Simulation summary

Q: What does DFT-PBEsol give for alumotantite (AlTaO₄)?
A: The cell volume per atom is 10.0 Å3/atom.
In experiments on it, the volume is 10.06 Å³/atom (diffraction).

Task: estimate the DFT-PBE result for the (110) facet of tetragonal Ca₃BN₃ in P4/mmm, tetragonal (t_film = 10.1 Å).
Answer: γ_surf 0.58 J/m^2

Task: estimate the PW91 result for the (0001) facet of hexagonal LaCl₃ (t_film = 6.6 Å).
Answer: ionization potential (IP) 6.91 eV

Q: What does MS2 give for the (001) facet of monoclinic TiGe₂O₆ in C2, monoclinic (t_film = 17.6 Å)?
A: The CBM depth below vacuum is 4.04 eV.

Q: What does PW91 give for a 2D sheet of rhombohedral C in R3̄m, rhombohedral (number of layers: 2)?
A: The CBM depth below vacuum is 4.29 eV.
Measurements on C (graphene, P6/mmm) find an electron affinity of 4.6 eV (monolayer).

Task: estimate the DFT-r2SCAN result for the (100) facet of monoclinic HfTa₄C₅ in C2/m, monoclinic (t_film = 9.1 Å).
Answer: D(E) averaged from about 0.2 eV below to about 0.2 eV above EF 0.386 states/eV per atom

Task: estimate the DFT-r2SCAN result for the (001) facet of fcc La (t_film = 12.8 Å).
Answer: γ_surf 0.72 J/m^2

Q: What does PET-OMAD-S (machine-learned potential) give for AlN in Fm-3m?
A: The G_Hill is 222.2 GPa, the Hill-averaged Young's modulus is 515.2 GPa, the stiffness matrix element C11 is 441.1 GPa, the stiffness matrix element C12 is 157.6 GPa, the stiffness matrix element C44 is 300.2 GPa and the VRH Poisson's ratio is 0.159.
Experiment gives AlN (P63mc) a shear modulus of 126 GPa (ceramic, hot-pressed) and a Poisson's ratio of 0.24 (ceramic, substrate material). Experiment gives AlN (hexagonal, P63mc) a Young's modulus of 350 GPa (ceramic).

Task: estimate the DFT-PBEsol result for SnGeSi in P3m1.
Answer: D(E) averaged from about 0.4 eV below to about 0.4 eV above EF 0.056 states/eV per atom

Q: What does RPBE give for the (100) surface of Li2Sn5 in P4/mbm (15.3 Å film)?
A: The D(E) averaged from about 0.2 eV below to about 0.2 eV above EF is 0.414 states/eV per atom.

Task: estimate the DFT-PBEsol result for a neutral silicon interstitial (Siᵢ) in hexagonal TaSiC₂ in P6₃mc, hexagonal (simulation box of 32 atoms).
Answer: D(E) averaged from about 0.4 eV below to about 0.4 eV above EF 0.345 states/eV per atom

Q: What does PBE+D3(BJ) give for a neutral antimony-site vacancy (VSb) (next to 2 S and 4 Te) in triclinic Sb₆STe₈ in P1̄, triclinic (simulation box of 30 atoms)?
A: The mean outward displacement of first-shell atoms from the defect site is 0.015 angstrom and the max. displacement of host atoms is 0.275 angstrom.